Simulation summary

InTe, free-standing 2D crystal, bilayer, parallel stacking, Te over Te | HSE06@PBE | ionization energy 5.47 eV
chalcopyrite GaAlN₂ | GGA-PBE | volume 11.2 Å³/atom
hcp Au (P63/mmc) | GGA-PBE | volume 18.0 Å³/atom; vs expt.: volume 17.77 Å³/atom (diffraction)
AgAu (P4/nmm, tetragonal), (2,2) superlattice | EAM (force field) | volume 17.0 Å³/atom
WSSe, free-standing 2D crystal | PBE+D3(BJ) (remark: doubtful) | electron affinity 3.23 eV
MoSeTe, free-standing 2D crystal, 2L, θ = 180°, Te atop Se | PBE+D3(BJ) (remark: doubtful) | ionization energy 5.47 eV
MoO₃ (P4/nmm, tetragonal) | GGA-PBE | density 4.015 g/cm³ | mean distance to the nearest neighbour 1.802 Å | lattice constant a 5.273 Å | lattice constant c 4.282 Å | mean distance from Mo to its 5 nearest neighbours 1.863 Å; vs expt.: MoO3 (molybdite, Pnma): density 4.71 g/cm³ (299 K, X-ray density)
CdInAlS₄, free-standing 2D crystal, two monolayers stacked with a 180° twist, sulfur above deeper-lying sulfur | r²SCAN+rVV10 (remark: doubtful) | ionization energy 5.28 eV
Ba₂TeSe (P4/mmm, tetragonal), (3,3) superlattice | GGA-PBE | calculated band gap 1.85 eV
Pb2GeSn (P-4m2) | GGA-PBEsol | volume 34.7 Å³/atom
Sn₂TeSSe₂ (Cm, monoclinic), (1,1) superlattice | PBE+D3(BJ) | mean distance from S to its 3 nearest neighbours 2.652 Å | mean distance from Te to its 3 nearest neighbours 2.900 Å
GaS, free-standing 2D crystal | SCAN | ionization energy 6.49 eV
FeCoNi (Pmc2₁, orthorhombic), (2,2) superlattice | EAM (force field) | shear modulus (Hill average) 52.20 GPa | Young's modulus (Hill average) 140.7 GPa | Poisson's ratio (Hill average) 0.347 | longitudinal speed of sound in a polycrystal 5.098 km/s | transverse speed of sound in a polycrystal 2.466 km/s | elastic Debye temperature 369.0 K; vs expt.: FeCoNi (alloy, Fm-3m): shear modulus 65 GPa (isotropic average from single-crystal sound velocities), Poisson's ratio 0.34 (isotropic average from single-crystal sound velocities); FeCoNi (fcc, Fm-3m): Young's modulus 162.3 GPa (tensile test)
NaAgTe (P4/nmm, tetragonal) | GGA-PBEsol | elastic constant C33 49.53 GPa | elastic constant C44 11.24 GPa | highest zone-centre vibration of the computed cell 146.2 cm⁻¹
Ca₄AsPO (I4mm, tetragonal), (1,1) superlattice | MACE-MPA-0 (machine-learned potential) | elastic Debye temperature 417.5 K
In₂Al₂SbAs₂P (Pmm2, orthorhombic), (1,1) superlattice | GGA-PBE | shear modulus (Hill average) 30.66 GPa | Young's modulus (Hill average) 77.71 GPa
Cd₂MgZnS₂Se₂ (P3m1, trigonal), (1,1) superlattice | MACE-MPA-0 (machine-learned potential) | shear modulus (Hill average) 17.02 GPa | Young's modulus (Hill average) 45.74 GPa | elastic constant C11 72.00 GPa | elastic constant C12 41.03 GPa | elastic constant C13 30.98 GPa | elastic constant C33 89.70 GPa
MnPtTe₂ (Pmma, orthorhombic) | GGA-PBE (remark: doubtful: it includes the strain energy of another functional's geometry) | energy of formation -0.09 eV/atom
Ba₂Sr₂TeSe₃ (P4/mmm, tetragonal), (1,1) superlattice | GGA-PBE | hole mass (harmonic mean over directions) 0.423 m_e
In₄AsPSb₂ (Pm, monoclinic), (1,1) superlattice | GGA-PBEsol | energy of formation -0.09 eV/atom
ZrTiS₄ (P-3m1, trigonal) | DFT-LDA | volume 19.1 Å³/atom
Pb₂CSn (P6₃mc, hexagonal) | SevenNet-0 (machine-learned potential) | highest zone-centre vibration of the computed cell 445.0 cm⁻¹
WTe₂, free-standing 2D crystal, bilayer, parallel stacking, Te over Te | rev-vdW-DF2 | electron affinity 3.83 eV
SrZnNF (P4/nmm) | GGA-PBE | calculated band gap 1.21 eV